Q: What does vdW-DF3-opt2 give for GeSe (R-3m) (remark: without LO-TO splitting)?
A: The highest optical phonon frequency at Γ is 247 cm⁻¹.
When GeSe (gamma, hexagonal layered, P63mc) is measured, the highest zone-centre phonon is 269 cm⁻¹ (Raman spectroscopy).

Task: estimate the r²SCAN result for YPtSb (F-43m) (-1.5% strain applied along the [111] axis).
Answer: mean atomic volume 23.6 A^3/atom
Experimentally, unstrained YPtSb (F-43m) has a volume of 23.05 Å³/atom (diffraction).

Task: estimate the r²SCAN+D3(BJ)-ATM result for SrCaMo2O8 (I-4) (remark: doubtful).
Answer: directionally averaged hole effective mass (harmonic mean) 2.317 mₑ

Task: estimate the r²SCAN result for BaMn2Bi2 (I4/mmm) (at 0.5 GPa).
Answer: minimum optical phonon frequency ω_min at the Γ point (imaginary modes negative) 57.94 cm⁻¹

Task: estimate the optB88-vdW result for NiRh2Zn3 (P4/mmm).
Answer: average DOS within approximately ±0.2 eV of the Fermi level 0.493 states/eV per atom

Task: estimate the GGA-PBEsol result for NbWMo2 (P4/mmm).
Answer: mean atomic volume 15.9 A^3/atom

Task: estimate the LDA result for BaCuSn3 (I4mm) (+0.5% biaxial strain in the (100) plane).
Answer: average DOS within approximately ±0.2 eV of the Fermi level 0.289 states/eV per atom

Task: estimate the HSE result for InBiO2 (C2/m).
Answer: formation energy from the elements -1.17 eV atom⁻¹

Task: estimate the GGA-PBEsol result for CaLaAgCu (F-43m).
Answer: mean atomic volume 23.8 A^3/atom

Q: What does vdW-DF3-opt1 give for SrCa2PbTeSe3 (Pm)?
A: The mean atomic volume is 28.9 A^3/atom.

Q: What does r²SCAN give for Hg2Zn3Se4Te (R3m) (at 2 GPa)?
A: The mean atomic volume is 25.7 A^3/atom.

Q: What does MACE-MPA-0+D3(BJ) (machine-learned potential) give for Sr3CaS3O (Amm2)?
A: The highest Gamma-point phonon wavenumber of the calculated cell is 299.9 cm⁻¹ and the mixing energy relative to Sr3CaO4 and Sr3CaS4 in the Cmmm structure is 105.1 meV/atom.

Task: estimate the SevenNet-l3i5 (machine-learned potential) result for BaCoSiO6 (P312) (remark: not the ground state).
Answer: bulk modulus B0 83 GPa

Task: estimate the r²SCAN result for CsRbOsO2F4 (Cm) ((001) plane strained biaxially by -1.5%) (remark: without LO-TO splitting).
Answer: highest optical phonon frequency at Γ 953 cm⁻¹

Q: What does rMS-RPBEl give for MnP-type NiGe?
A: The average DOS within approximately ±0.2 eV of the Fermi level is 0.314 states/eV per atom.

Task: estimate the HSE result for HfMnAu4 (P4/mmm).
Answer: formation energy from the elements -0.46 eV atom⁻¹